DFT results

Calculations on Ru replacing Si (Ru_Si) in chalcopyrite zinc silicon diphosphide (6.25% Ru substitution) with HSE06 yield an a of 5.401 angstrom, a lattice constant c of 10.48 angstrom, an average of the 4 shortest interatomic distances from the doping site of 2.249 angstrom and a relative change in mean atomic volume of 0.050 %.
Calculations on GaBAl6N4As4 [P1] with HSE06 yield a calculated Eg of 0.66 eV.
With r2SCAN, we obtain for neutral antisite Ag on the Ni sublattice (Ag_Ni) in Mg2NiAg [P4/mmm] (simulation box of 32 atoms) a mean outward relaxation of the nearest neighbours around the defect of 0.082 angstrom and a maximum host-atom displacement Δr_max of 0.082 angstrom.
Calculations on YAG (yttrium aluminium garnet) [Ia-3d] with AM05 yield a calculated widest DOS gap near the Fermi level EF of 4.519 eV and a calculated energy of the lowest unoccupied state relative to the highest occupied state of 4.519 eV. Experimentally, it has an optical gap of 6.9 eV (295 K, host exciton peak).